Simulation summary

orthorhombic V2FeNi5 (Cmmm); r2SCAN (remark: doubtful); density of states within about 0.2 eV of the Fermi level 0.693 states/eV per atom; spin polarisation near the Fermi level -46.74 %; largest spin moment on one atom 2.580 μB
monoclinic Au3Cu7 (C2/m), +1.2% uniaxial strain along [100]; r2SCAN+SOC; density of states within about 0.2 eV of the Fermi level 0.278 states/eV per atom
C6H18N8O6S2 (P-1); rVV10 (remark: doubtful: the cell isn't fully relaxed); volume 9.1 Å³ per atom; vs experiment: volume 9.19 Å³/atom (100 K, diffraction)
monoclinic AgCNS (C2/c), +3% uniaxial strain along [100], other dimensions held; HSE06; calculated smallest direct gap 3.861 eV